zirconium titanium carbide ZrTi₂C₃ [I4/mmm], (110) surface plane, film thickness 6.7 Å | DFT-PBEsol | work function 4.19 eV
tungsten arsenide WAs [I4₁md], (110) surface plane, film thickness 5.9 Å | MACE-MPA-0 (machine-learned potential) | surface energy 1.14 J/m2
intermetallic TiNb₂WAl₁₂ [Cmm2], neutral W antisite on the Nb site (site 2 of 2), 48-atom host supercell | DFT-r2SCAN | density of states within about 0.4 eV of the Fermi level 0.200 states/eV per atom
ordered In₀.₂₅Al₀.₇₅P [R3m], neutral P vacancy defect (site 2 of 4), 32-atom host supercell | HISS | calculated gap between filled and empty levels 0.000 eV
Sr₂OPo [P4/nmm], (100) surface plane, film thickness 9.6 Å | DFT-PBEsol | surface energy 0.62 J/m2
AgNCO [Cmcm], Si on the O site, on 1 of 8 sublattice sites | DD-RSH-CAM (remark: doubtful) | calculated widest gap near the Fermi level 1.848 eV; vs measured: undoped AgNCO (Cmcm): optical gap = 4.0 eV (optical)
full-Heusler TiMn₂Ge, (110) surface plane, film thickness 8.2 Å | PBEsol+DMFT | largest lasting moment of a d shell in the paramagnet 2.081 μB | largest instantaneous moment of a d shell 2.714 μB
Nb2Ru2CN [Imma] | PET-OMat-S (machine-learned potential) | volume 12.4 Å³/atom
magnesium vanadium oxide Mg₅VO₆ [C2/m], (010) surface plane, film thickness 13.4 Å | DFT-r2SCAN (remark: doubtful: the run may have ended in a false, metastable or unconverged electronic or spin state) | net moment 0.20 μB/atom
intermetallic Au₁₂Cu₃Zn [P4/mmm] | DFT-HSE06 (remark: doubtful) | density of states within about 0.4 eV of the Fermi level 0.272 states/eV per atom
CoGaGe [P4/nmm] | DFT-PBEsol | net moment 0.16 μB/atom
CaPt7Bi2P2 [I4/mmm], neutral Ca-on-Bi antisite, 24-atom cell, from the pure elements | DFT-r2SCAN (remark: doubtful) | defect formation energy -1.83 eV
intermetallic V₄W₃Mn [P4/mmm] | DFT (LDA) | density of states within about 0.4 eV of the Fermi level 0.694 states/eV per atom
zinc diarsenide [P2₁/c], (001) surface plane, film thickness 3.9 Å | DFT-HSE06 | ionization energy 5.51 eV
tantalum tungsten carbide Ta₄WC₅, (100) thin film, around 14 Å thick, {211} surface in the parent cubic setting, substitutional Hf on the outermost Ta sites | HISS | work function 3.68 eV
intermetallic Mo₂Ir₅Pt [Amm2], neutral Mo vacancy defect (site 1 of 2), 32-atom supercell, referenced to the pure elements | DFT-HSE06 (remark: doubtful: it includes the strain energy of another functional's geometry) | defect formation energy 2.08 eV